Calculated properties

antifluorite Li2Se (Fm-3m), at 4 GPa by GW (G0W0 from PBEsol) → calculated bandgap energy 4.26 eV
GeSiC2 (P-4m2), +1% uniaxial strain along [001], other dimensions held by GFN1-xTB (tight binding) → electron effective mass m* 0.39 m_0
fluorite-type lanthanum dihydride (Fm-3m) by MS2 → V/N 14.9 A^3/atom; vs measured: volume = 15.09 Å³/atom (diffraction)
wurtzite zinc sulfide (P6_3mc), -0.75% biaxial strain in the (0001) plane by DFT (PBEsol) → (0001) out-of-plane strain 0.471 %
Al (Fm-3m), -1% biaxial strain in the (110) plane by r2SCAN meta-GGA (remark: doubtful: the k-mesh, or the interpolation on it, may be too coarse) → ΔE vs. the undeformed cell 1.193 meV/atom, direction-averaged in-plane stress σip (positive for tension) -1.266 GPa
trigonal AlInScN3 (P3m1), on the lattice of ScInGaN3 by PBEsol0 → calculated lowest direct bandgap 4.229 eV
β-molybdenum diboride, +1% biaxial strain in the (0001) plane by DFT (PBE) → D(E) averaged from about 0.2 eV below to about 0.2 eV above EF 0.310 states/eV per atom
half-Heusler RuNbSb by PET-OMAD-S (machine-learned potential) → V/N 19.1 A^3/atom
trigonal AlAgTi2 (P3m1) by DFT (PBE) (remark: doubtful) → D(E) averaged from about 0.2 eV below to about 0.2 eV above EF 0.557 states/eV per atom
cubic WRb3 (Fm-3m) by DFT (PBE) → V/N 45.3 A^3/atom
trigonal ZrHfCN (P3m1) by DFT (PBEsol) → D(E) averaged from about 0.2 eV below to about 0.2 eV above EF 0.311 states/eV per atom, average Fermi velocity 5.225 10⁵ m/s, Voigt–Reuss–Hill shear modulus 154.7 GPa, modulus of elasticity (Hill average) 384.5 GPa, elastic tensor component C11 478.1 GPa, elastic tensor component C12 154.8 GPa
tetragonal ZnSr2N2 (I4/mmm), at 5 GPa by DFT (PBEsol) → V/N 17.5 A^3/atom; vs measured: ZnSr2N2 (I4/mmm) at ambient pressure: volume = 19.24 Å³/atom (diffraction)